La$_2$Zr$_2$O$_7$ (C2/m, No. 12) by HSE06 → calculated lowest direct bandgap 5.74 eV
Li$_2$ZrTeO$_6$ (R3, No. 146) by HSE06 → calculated lowest direct bandgap 5.21 eV, calculated electronic band gap E$_g$ with SOC included 4.87 eV; vs experiment: band gap = 4.06 eV
Rb2W3O9(TeO3) (P31c) by r2SCAN+rVV10 → calculated lowest direct bandgap 3.18 eV
Ag2BeSiS4 (I-4) by HSE06 → calculated lowest direct bandgap 3.56 eV, calculated electronic band gap E$_g$ with SOC included 3.42 eV
double perovskite strontium copper tellurate by HSE06 → calculated lowest direct bandgap 3.55 eV
Ca$_3$AsP$_2$ (P$\bar{6}$2m, No. 189) by r2SCAN+rVV10 → calculated lowest direct bandgap 1.34 eV
Ge$_3$AsP$_2$ (C2/m, No. 12) by HSE06 → calculated lowest direct bandgap 1.31 eV
hexagonal Pr$_2$O$_3$ by HSE06 (remark: 4f levels left out) → calculated lowest direct bandgap 5.54 eV
2H-GaS by HSE06 → calculated lowest direct bandgap 2.56 eV; vs experiment: smallest direct gap = 3.05 eV (hexagonal)
RbH$_3$P$_2$O$_6$ (P$\bar{1}$, No. 2) by HSE06 → calculated lowest direct bandgap 7.53 eV
In$_4$SnSe$_4$ (Pa$\bar{3}$, No. 205) by HSE06 → calculated lowest direct bandgap 1.62 eV; vs experiment: band gap = 1.6 eV (powder, diffuse reflectance UV-visible spectroscopy)
BaTeO$_3$ (P2$_1$/m, No. 11) by r2SCAN+rVV10 → calculated lowest direct bandgap 3.12 eV; vs experiment: smallest direct gap = 3.8 eV (powder, diffuse reflectance)
V$_2$O$_5$ (P4/n, No. 85) by HSEsol → calculated lowest direct bandgap 2.48 eV, mass per unit volume 3.37 g cm⁻³, decomposition energy (negative if stable) -29 meV/atom; vs experiment: V2O5 (Pmmn): smallest direct gap = 2.3 eV (powder, diffuse reflectance); V2O5 (rhombic, Pmmn): density = 3.357 g/cm³ (291 K)
BaBi2O4 (C2/m) by HSE06 → calculated lowest direct bandgap 4.05 eV, calculated electronic band gap E$_g$ with SOC included 3.91 eV, mass per unit volume 6.49 g cm⁻³, decomposition energy (negative if stable) -35 meV/atom
BiIn3S6 (P21/m) by HSE06 → calculated lowest direct bandgap 2.75 eV, mass per unit volume 4.48 g cm⁻³, decomposition energy (negative if stable) 24 meV/atom
LiCd$_2$InTe$_4$ (I$\bar{4}$2m, No. 121) by HSE06+D3 → calculated lowest direct bandgap 2.14 eV, mass per unit volume 5.54 g cm⁻³, decomposition energy (negative if stable) -1 meV/atom
Cu2CdGeSe3S (Cm) by HSE06 → calculated lowest direct bandgap 1.02 eV
SnGeS4 (P2/m) by HSE06 → calculated lowest direct bandgap 1.79 eV
SrNd$_2$O$_4$ (Fd$\bar{3}$m, No. 227) by HSE06 (remark: 4f levels left out) → calculated lowest direct bandgap 5.08 eV, calculated electronic band gap E$_g$ with SOC included 5.00 eV
Sn$_3$Te$_2$Se (Pnma, No. 62) by r2SCAN+rVV10 → calculated lowest direct bandgap 0.66 eV
SrLaTa2O3N3 (R32) by HSE06 → calculated lowest direct bandgap 2.51 eV, calculated electronic band gap E$_g$ with SOC included 2.29 eV, mass per unit volume 8.61 g cm⁻³, decomposition energy (negative if stable) 14 meV/atom
AgSbCl$_4$ (C2/c, No. 15) by HSE06 → calculated lowest direct bandgap 3.63 eV
Zn$_2$GeS$_4$ (I$\bar{4}$2m, No. 121) by HSE06 → calculated lowest direct bandgap 3.61 eV
ThOSe (P4/nmm, No. 129) by HSE06+D3 → calculated lowest direct bandgap 1.39 eV, calculated electronic band gap E$_g$ with SOC included 1.13 eV, mass per unit volume 9.88 g cm⁻³, decomposition energy (negative if stable) -116 meV/atom; vs experiment: band gap = 1.65 eV (single crystal, single-crystal optical absorption), density = 9.61 g/cm³ (PbFCl type, directly measured density)
AgCo4InSe8 (F-43m) by HSE06 → calculated lowest direct bandgap 1.55 eV
MgCd3Se4 (I-42m) by HSE06 → calculated lowest direct bandgap 1.99 eV, mass per unit volume 4.98 g cm⁻³, decomposition energy (negative if stable) 3 meV/atom
Ba$_2$WO$_5$ (Pnma, No. 62) by HSE06 → calculated lowest direct bandgap 4.42 eV, calculated electronic band gap E$_g$ with SOC included 4.33 eV, mass per unit volume 7.28 g cm⁻³, decomposition energy (negative if stable) -21 meV/atom; vs experiment: band gap = 3.9 eV (powder, UV-vis diffuse reflectance)
Cd$_2$AuGaSe$_4$ (Cm, No. 8) by HSE06 → calculated lowest direct bandgap 0.38 eV
HfGeO4 (I41/a) by HSE06 → calculated lowest direct bandgap 6.40 eV, mass per unit volume 8.46 g cm⁻³, decomposition energy (negative if stable) -17 meV/atom
Li$_2$TiF$_6$ (P4$_2$/mnm, No. 136) by HSE06 → calculated lowest direct bandgap 6.90 eV, mass per unit volume 3.01 g cm⁻³, decomposition energy (negative if stable) -33 meV/atom
B20 RuSi by r2SCAN → calculated lowest direct bandgap 0.40 eV; vs experiment: band gap = 0.31 eV (activated resistivity)
Ag2TeSe2 (Cmc21) by HSE06 → calculated lowest direct bandgap 0.46 eV